First-principles data

[GGA-PBEsol] Pb2TiTaO6 [Fm-3m], at 4 GPa: mean atomic volume = 12.4 Å^3/atom
[PET-OMAD-S+D3(BJ) (machine-learned potential)] 1T-HfSe2 [P-3m1]: mean atomic volume = 22.5 Å^3/atom
[PBE+D3(BJ)] Hf₂TiSe₄Te₂ [No. 156], (0001) in-plane biaxial strain of +2.4%: mean atomic volume = 25.4 Å^3/atom
[GGA-PBEsol] GdLaNi₄ [No. 216]: mean atomic volume = 15.3 Å^3/atom
[CHGNet 0.3.0 (machine-learned potential)] T2-phase NaNbO₃: mean atomic volume = 12.5 Å^3/atom [measured: NaNbO3 (Pbcm): volume = 11.88 Å³/atom (diffraction)]
[GGA-PBEsol] Hf₃TiN₄ [No. 11], (100) in-plane biaxial strain of -2.4%: mean atomic volume = 10.6 Å^3/atom
[GGA-PBEsol] HfTiNbN₃ [No. 156]: mean atomic volume = 10.4 Å^3/atom
[PBE+U] Gd₂Fe₁₇C [No. 12]: mean atomic volume = 13.2 Å^3/atom